Simulation summary

barium manganese arsenide (BaMn2As2) (I4/mmm) by LAK -> formation enthalpy -0.9 eV per atom
Lu5Ge3 (P63/mcm) by rVV10 -> formation enthalpy -0.7 eV per atom; vs observed: formation enthalpy = -744.8 kJ/mol (298.15 K)